Computed values

Mg$_4$Se$_3$O in P-43m was studied in DFT (LDA) (remark: without LO-TO splitting), where its maximum zone-center phonon frequency (no LO-TO splitting) equals 422 cm^-1.
Within PET-OMAD-S (machine-learned potential), GaAl$_2$As$_2$Sb in I-4m2 (remark: without LO-TO splitting) is found to have a maximum zone-center phonon frequency (no LO-TO splitting) of 354 cm^-1.
AlSnSe3 in P-31m was studied in r²SCAN+D3(BJ) (remark: without LO-TO splitting), where its maximum zone-center phonon frequency (no LO-TO splitting) equals 317 cm^-1.
CaNiCu$_2$ in R3m was studied in PET-OMat-S (machine-learned potential) (remark: without LO-TO splitting), where its maximum zone-center phonon frequency (no LO-TO splitting) equals 257 cm^-1.
Within DFT-PBEsol, palmierite-type Ba$_3$Nb$_2$O$_8$ ((10-10) plane strained biaxially by -3%, remaining dimensions unchanged) (remark: without LO-TO splitting) is found to have a maximum zone-center phonon frequency (no LO-TO splitting) of 886 cm^-1.
Within rVV10, GeHgSe$_2$ in R3m (remark: without LO-TO splitting) is found to have a maximum zone-center phonon frequency (no LO-TO splitting) of 213 cm^-1.
Within r²SCAN+D3(BJ)-ATM, YSc$_2$AlN$_4$ in R-3m (remark: without LO-TO splitting) is found to have a maximum zone-center phonon frequency (no LO-TO splitting) of 691 cm^-1.
Ni$_2$Ir in P-6m2 was studied in PET-OMat-S (machine-learned potential) (remark: without LO-TO splitting), where its maximum zone-center phonon frequency (no LO-TO splitting) equals 274 cm^-1.
CdZn$_2$STe$_2$ in I-4m2 (-1.5% [001] uniaxial strain) was studied in MACE-MPA-0 (machine-learned potential) (remark: without LO-TO splitting), where its maximum zone-center phonon frequency (no LO-TO splitting) equals 233 cm^-1.
In4N2PBi in P3m1 was studied in DFT-HSE06 (remark: without LO-TO splitting), where its maximum zone-center phonon frequency (no LO-TO splitting) equals 605 cm^-1.
Within DFT-r2SCAN, MgAgSe$_2$O$_6$ in C2/m (remark: without LO-TO splitting) is found to have a maximum zone-center phonon frequency (no LO-TO splitting) of 920 cm^-1.
Within PBEsol+SOC, InAl$_3$AsP$_3$ in Amm2 (remark: without LO-TO splitting) is found to have a maximum zone-center phonon frequency (no LO-TO splitting) of 414 cm^-1.
BaSi2 in P6/mmm (-3% biaxial strain in the (11-20) plane) was studied in DFT-HSE06 (remark: without LO-TO splitting), where its maximum zone-center phonon frequency (no LO-TO splitting) equals 457 cm^-1. In the lab, BaSi2 (orthorhombic, Pnma) shows a highest zone-centre phonon of 486 cm⁻¹ (film, Raman microscopy).
Within HSE12s, CoPt3 in Pm-3m (+3.6% shear strain between [110] and [001]) (remark: without LO-TO splitting) is found to have a maximum zone-center phonon frequency (no LO-TO splitting) of 209 cm^-1.
B2 PdCu in Pm-3m ((111) in-plane biaxial strain of -1%) was studied in DFT (LDA) (remark: without LO-TO splitting), where its maximum zone-center phonon frequency (no LO-TO splitting) equals 242 cm^-1.
cuprous oxide in Fm-3m was studied in DFT (LDA) (remark: without LO-TO splitting), where its maximum zone-center phonon frequency (no LO-TO splitting) equals 142 cm^-1. Measurements on Cu2O (Pn-3m) find a highest zone-centre phonon of 637 cm⁻¹ (Γ4- (Γ15-) mode).
Within DFT-PBEsol, Ba$_2$Pb$_2$As$_2$O in I4/mmm (remark: without LO-TO splitting) is found to have a maximum zone-center phonon frequency (no LO-TO splitting) of 210 cm^-1.
Within DFT-PBEsol, LiVI$_3$ in P6$_3$/mmc (remark: not the ground state; without LO-TO splitting) is found to have a maximum zone-center phonon frequency (no LO-TO splitting) of 249 cm^-1.
Within r²SCAN+D3(BJ), Hf$_2$TiS$_5$Se in Cm (+4.5% [100] uniaxial strain) (remark: without LO-TO splitting) is found to have a maximum zone-center phonon frequency (no LO-TO splitting) of 343 cm^-1.
La2PtPdP2 in P-6m2 (-1% biaxial strain in the (0001) plane) was studied in DFT-r2SCAN (remark: without LO-TO splitting), where its maximum zone-center phonon frequency (no LO-TO splitting) equals 289 cm^-1.
Within r²SCAN+D3(BJ), HfZrS$_3$Te in Cm (remark: without LO-TO splitting) is found to have a maximum zone-center phonon frequency (no LO-TO splitting) of 313 cm^-1.
TaTiN$_2$ in Cmc2$_1$ was studied in PET-OMat-S (machine-learned potential) (remark: without LO-TO splitting), where its maximum zone-center phonon frequency (no LO-TO splitting) equals 605 cm^-1.
Within DFT-PBEsol, RbO$_2$Cl in Cmcm (remark: without LO-TO splitting) is found to have a maximum zone-center phonon frequency (no LO-TO splitting) of 823 cm^-1.
CaAs$_2$O$_6$ in C2/m was studied in DFT-HSE06 (remark: without LO-TO splitting), where its maximum zone-center phonon frequency (no LO-TO splitting) equals 1000 cm^-1.